formula, symmetry, system, functional, result, expt.
SnGe, P63mc, "As substituting for Ge, 1 in 24", DFT (PBE), cell parameter a 4.399 angstrom; c 7.188 angstrom; average nearest-neighbor distance at the 4-coordinate dopant site 2.746 angstrom; change in average atomic volume 0.435 %, -
SnZnS2, -, 2D slab, DFT (PBE), cell parameter a 3.867 angstrom; thickness between the outermost atoms 4.834 angstrom, -
CdHg2Te3, P3m1, "As_Te (next to 4 Hg), 1 in 12", DFT (r2SCAN), cell parameter a 4.602 angstrom; c 11.33 angstrom; average nearest-neighbor distance at the 4-coordinate dopant site 2.580 angstrom; change in average atomic volume -2.302 %, -
GeBi2Te4, R3m, -, rVV10, cell parameter a 4.422 angstrom; c 42.33 angstrom; crystal density 6.957 g/cm³; mean NN distance 3.076 angstrom; mean interlayer d-spacing 14.11 angstrom, "GeBi2Te4 (hexagonal, R-3m): density 7.54 g/cm³ (experimental density)"
palladium monotelluride (PdTe), P42/m, -, DFT (PBEsol), cell parameter a 7.144 angstrom; c 7.415 angstrom, -
scandium tantalate (ScTaO4), Pc, "F_O (site 4 of 4), 6.25% F", DFT (LDA), cell parameter a 4.961 angstrom; lattice constant b 5.036 angstrom; c 5.122 angstrom; average nearest-neighbor distance at the 3-coordinate dopant site 2.126 angstrom; change in average atomic volume 0.909 %, -
TiCrC2, R-3m, -, DFT (PBEsol), cell parameter a 2.929 angstrom; c 14.43 angstrom, -
ordered Ge0.625Sn0.375, Pm, "Ga_Sn (site 3 of 3), 8.33% Ga", DFT (PBEsol), cell parameter a 6.961 angstrom; lattice constant b 4.199 angstrom; c 7.291 angstrom; average nearest-neighbor distance at the 4-coordinate dopant site 2.476 angstrom; change in average atomic volume -1.577 %, -
wurtzite ZnS, P63mc, -, DFT (r2SCAN), cell parameter a 3.804 angstrom; c 6.242 angstrom, "a = 3.823, c = 6.256 Å (wurtzite)"
ordered MoS1.5Te0.5, P3m1, -, rev-vdW-DF2, cell parameter a 3.255 angstrom; c 12.74 angstrom, -
delafossite AgRhO2, R-3m, "Mn_Ag, 25% Mn", DFT (PBE), cell parameter a 3.116 angstrom; c 18.54 angstrom; average nearest-neighbor distance at the 2-coordinate dopant site 1.970 angstrom; change in average atomic volume -1.049 %, -
IrO2, P42/mnm, "Ga substituting for Ir, 1 in 8", DFT (PBEsol), cell parameter a 4.486 angstrom; c 3.145 angstrom; average nearest-neighbor distance at the 6-coordinate dopant site 1.972 angstrom; change in average atomic volume -0.584 %, -
Re3MoO12, Im-3m, -, DFT (LDA), cell parameter a 7.508 angstrom, -
HfTi2GeO8, Cmm2, -, DFT (PBEsol), cell parameter a 6.483 angstrom; lattice constant b 6.547 angstrom; c 6.011 angstrom, -
TiMo3N4, P-3m1, "S substituting for N (next to 3 Mo and 3 Ti), 6.25% S", DFT (LDA), cell parameter a 2.844 angstrom; c 11.25 angstrom; average nearest-neighbor distance at the 6-coordinate dopant site 2.268 angstrom; change in average atomic volume 2.771 %, -
RbZrFeAs2, I-4m2, -, DFT (PBEsol), cell parameter a 4.196 angstrom; c 14.37 angstrom; crystal density 5.021 g/cm³; mean NN distance 2.786 angstrom; shortest nearest-neighbor distance 2.574 angstrom, -
GeSi6, Cm, -, DFT (r2SCAN), cell parameter a 6.699 angstrom; lattice constant b 3.867 angstrom; c 22.21 angstrom, -
HfSeTe, Cm, -, PBE+D3(BJ), cell parameter a 14.42 angstrom; lattice constant b 3.782 angstrom; c 13.18 angstrom; crystal density 7.989 g/cm³; mean NN distance 2.729 angstrom; lattice angle β of the conventional cell 117.0 deg, -
Sn2GeSiO8, Imm2, "Al_Sn (site 1 of 2), 1 in 8", DFT (PBEsol), cell parameter a 6.397 angstrom; lattice constant b 6.438 angstrom; c 5.961 angstrom; average nearest-neighbor distance at the 6-coordinate dopant site 1.921 angstrom; change in average atomic volume -1.739 %, -
Ge5SiN8, R-3m, -, DFT (PBEsol), cell parameter a 5.764 angstrom; c 14.10 angstrom, -
Mg2ZnO3, P-3m1, -, DFT (r2SCAN), cell parameter a 2.991 angstrom; c 14.61 angstrom, -
SrAgAs, P63/mmc, -, DFT (LDA), cell parameter a 4.445 angstrom; c 8.166 angstrom; crystal density 6.428 g/cm³; mean NN distance 2.804 angstrom; shortest nearest-neighbor distance 2.566 angstrom, a = 4.529 Å (X-ray diffraction)
purple plague (Al2Au), -, "Zn_Au, 1 in 8", DFT (PBEsol), cell parameter a 5.987 angstrom; average nearest-neighbor distance at the 8-coordinate dopant site 2.586 angstrom; change in average atomic volume -0.645 %, -
HfZrN2Cl2, C2/m, -, PBE+D3(BJ), cell parameter a 18.47 angstrom; lattice constant b 3.585 angstrom; c 6.210 angstrom; crystal density 5.993 g/cm³; mean NN distance 2.322 angstrom; lattice angle β of the conventional cell 96.44 deg, -
Hf2SSe2Te, P3m1, "I_Se (site 2 of 2), 5.56% I", r2SCAN+D3(BJ), cell parameter a 3.768 angstrom; c 12.68 angstrom; average nearest-neighbor distance at the 3-coordinate dopant site 2.947 angstrom; change in average atomic volume 0.686 %, -
Fe3Sn, Fm-3m, "In_Sn, 1 in 8", DFT (PBEsol), cell parameter a 5.919 angstrom; average nearest-neighbor distance at the 8-coordinate dopant site 2.574 angstrom; change in average atomic volume 0.212 %, -
ordered In0.5Al0.5N, P3m1, -, DFT (PBEsol), cell parameter a 3.304 angstrom; c 5.442 angstrom, -
Si2GeO6, C2, "Ag substituting for Ge, 1 in 4", DFT (PBE), cell parameter a 8.852 angstrom; lattice constant b 4.960 angstrom; c 5.748 angstrom; average nearest-neighbor distance at the 4-coordinate dopant site 1.986 angstrom; change in average atomic volume 2.663 %, -
Sn4Bi2Se7, C2/m, "Sb_Sn (site 2 of 2), 25% Sb", DFT (PBE), cell parameter a 13.57 angstrom; lattice constant b 6.086 angstrom; c 9.501 angstrom; average nearest-neighbor distance at the 6-coordinate dopant site 2.995 angstrom; change in average atomic volume 0.614 %, -
In6Ga2PAs7, Pm, -, DFT (r2SCAN), cell parameter a 5.954 angstrom; lattice constant b 4.222 angstrom; c 16.95 angstrom, -
ordered Ta0.5Nb0.5C, P-6m2, -, DFT (PBE), cell parameter a 3.052 angstrom; c 5.751 angstrom, -
PdAu, P-6m2, -, DFT (PBEsol), cell parameter a 2.798 angstrom; c 4.656 angstrom; crystal density 15.96 g/cm³; mean NN distance 2.798 angstrom; shortest nearest-neighbor distance 2.798 angstrom, -